When ordered CaSi0.5Ge0.5O3 [Fm-3m] is calculated with MACE-MPA-0 (machine-learned potential), the longitudinal sound speed in the polycrystalline material is 8.901 km s⁻¹, the transverse wave speed c_T in a polycrystalline solid is 5.489 km s⁻¹ and the Debye temperature Θ_D from the average sound velocity is 835.5 K. When In3 N4 Y1 [P-43m] is calculated with DFT (r2SCAN), the calculated electronic band gap is 0.95 eV. When Al1 Ga2 N3 [P3m1] (+1% uniaxial strain parallel to [0001]) is calculated with PET-MAD-S 1.6+D3(BJ) (machine-learned potential), the volume is 11.0 A^3/atom. When Ba3CaMg2 [P4/mmm] is calculated with DFT (r2SCAN), the phonon-limited basal-plane resistivity at 300 K is 49.02 μΩ cm, the c-axis ρ_e-ph at 300 K is 79.45 μΩ cm, the total EPC strength λ is 0.333 and the electron MFP at 300 K is 4.981 nm. When ordered AlP0.5As0.375Sb0.125 [P3m1] is calculated with PET-MAD-S 1.6+D3(BJ) (machine-learned potential), the softest optical mode frequency at q = 0 (negative if unstable) is 35.91 cm⁻¹. When C3 Si2 Ta1 [P6_3mc] is calculated with DFT (PBEsol), the calculated electronic band gap is 0.00 eV. When epsilon-Cu3Sn [Pmmn] (shear strain of +4.5% between the [010] and [100] directions) is calculated with hybrid DFT (HSE06) (remark: without LO-TO splitting), the highest optical phonon frequency at Γ is 209 cm⁻¹. We ran N12-SX on In1 S1 Te1 Y1 [R3m] and found that its calculated electronic band gap is 1.63 eV. When Co2Cu2Al [I4/mmm] is calculated with MS0, the DOS within ~0.2 eV of E_F is 0.261 states/eV per atom, the spin polarization near E_F is 28.16 % and the maximum local spin moment is 1.447 μB. When Ag2 Al4 Cu1 Ir1 [P3m1] (-1.6% uniaxial strain parallel to [11-20]) is calculated with rev-vdW-DF2, the calculated electronic band gap is 0.00 eV. We ran PBEsol+SOC on LaNiO4 [P-1] (-2% uniaxial strain along [001]) and found that its net magnetization is 0.16 μ_B/atom. When ordered Mg0.25Cd0.25Zn0.5S [I-42m] (+1.5% [110] uniaxial strain, lateral dimensions fixed) is calculated with hybrid DFT (HSE06), the calculated min. direct gap is 3.131 eV. We ran DFT (PBEsol) on strontium pyrotantalate [Cmcm] (pressurized to 20 GPa) and found that its softest optical mode frequency at q = 0 (negative if unstable) is -128.0 cm⁻¹, its mean clamped-ion dielectric constant is 4.750 and its mean long-wavelength refractive index is 2.179. We ran PET-OMat-S+D3(BJ) (machine-learned potential) on Hf2 O8 Si1 Ti1 [I-4m2] (pressurized to 6 GPa) and found that its lattice thermal conductivity (κ_xx + κ_yy + κ_zz)/3 at 300 K is 5.113 W m⁻¹ K⁻¹, its phonon thermal conductivity perpendicular to the c-axis at 300 K is 4.878 W m⁻¹ K⁻¹, its lattice contribution to the c-axis thermal conductivity at 300 K is 5.584 W m⁻¹ K⁻¹ and its mean κ_lat of the monoisotopic crystal at T = 300 K is 5.127 W m⁻¹ K⁻¹. We ran DFT (PBEsol) on Al3 As1 P1 Sb1 [C222_1] and found that its volume is 23.9 A^3/atom. When C1 Ti1 W1 [P-3m1] is calculated with r2SCAN+SOC, the DOS within ~0.2 eV of E_F is 0.591 states/eV per atom. We ran DFT (PBEsol) on Ba2 Ca1 S3 [Immm] and found that its B_0 is 49 GPa. We ran HSEsol+SOC on In1 Pt3 [R-3m] and found that its calculated electronic band gap is 0.00 eV. Measurements on In1 Pt3 (Cu3Au type, Pm-3m) find a band gap of 0 eV (a metal, no gap). When Hf3 N4 Nb1 [I4/mmm] is calculated with DFT (PBEsol), the C33 is 658.6 GPa, the C44 is 115.3 GPa, the ν (Hill average) is 0.265, the longitudinal sound speed in the polycrystalline material is 6.356 km s⁻¹, the transverse wave speed c_T in a polycrystalline solid is 3.594 km s⁻¹ and the Debye temperature Θ_D from the average sound velocity is 532.0 K. When C3 Ge2 [I-4m2] is calculated with DFT-LDA (remark: doubtful: it includes the strain energy of another functional's geometry), the ΔH_f is 0.71 eV/atom. We ran DFT (PBEsol) on wurtzite indium phosphide (+1.5% [1-100] uniaxial strain, lateral dimensions fixed) (remark: without LO-TO splitting) and found that its highest optical phonon frequency at Γ is 321 cm⁻¹. When unstrained InP (zinc blende (B3), F-43m) is measured, the highest zone-centre phonon is 306.9 cm⁻¹ (confocal micro-Raman). We ran Stillinger-Weber (force field) on Hg2 Se1 Te2 Zn1 [Imm2] and found that its B_0 is 49 GPa. We ran DFT (PBEsol) on Hf1 O8 Si2 Sn1 [C2/m] and found that its transverse wave speed c_T in a polycrystalline solid is 4.460 km s⁻¹ and its Debye temperature Θ_D from the average sound velocity is 685.7 K. When Al3 As2 Cu1 Se2 [P-4m2] is calculated with DFT-LDA, the ΔH_f is -0.53 eV/atom. We ran r2SCAN+rVV10 on Nb3CoAl3Ge2 [P-62m] and found that its DOS within ~0.2 eV of E_F is 0.379 states/eV per atom. We ran PBEsol+DMFT on S2 Se2 Sn1 Ti1 [Pm] (pressurized to 6 GPa) and found that its largest lasting magnetic moment of any d shell in the paramagnetic regime is 0.039 μB, its max. instantaneous d moment is 1.451 μB and its quasiparticle mass enhancement 1/Z is 1.032. We ran PET-OMAD-S (machine-learned potential) on strontium pyroniobate [C2/m] and found that its Hill-averaged shear modulus G_H is 23.55 GPa, its Young's modulus E in the Hill approximation is 64.47 GPa, its ν (Hill average) is 0.369, its longitudinal sound speed in the polycrystalline material is 5.283 km s⁻¹, its transverse wave speed c_T in a polycrystalline solid is 2.407 km s⁻¹ and its Debye temperature Θ_D from the average sound velocity is 310.7 K. We ran rVV10 on Br2 Pt1 S1 [P2_1/m] (remark: without LO-TO splitting) and found that its highest optical phonon frequency at Γ is 362 cm⁻¹. When Sc1 W10 Y1 [C2/m] is calculated with WC (remark: doubtful: it includes the strain energy of another functional's geometry), the ΔH_f is 0.19 eV/atom. When Cu5 Ge1 [R32] (biaxially strained by +0.8% in the (0001) plane) is calculated with DFT (r2SCAN), the calculated electronic band gap is 0.00 eV. We ran SevenNet-0 (machine-learned potential) on C1 Cr1 Fe2 Ga1 [P4/mmm] and found that its volume is 11.1 A^3/atom. We ran DFT (r2SCAN) on Fe3 Ga1 Si2 [P6/mmm] (biaxially strained by +1.6% in the (0001) plane, cell otherwise fixed) and found that its mean nearest-neighbour (NN) spacing is 2.427 Å, its d_min(Si–first shell) is 2.413 Å and its longest Si bond length in the first coordination shell is 2.413 Å.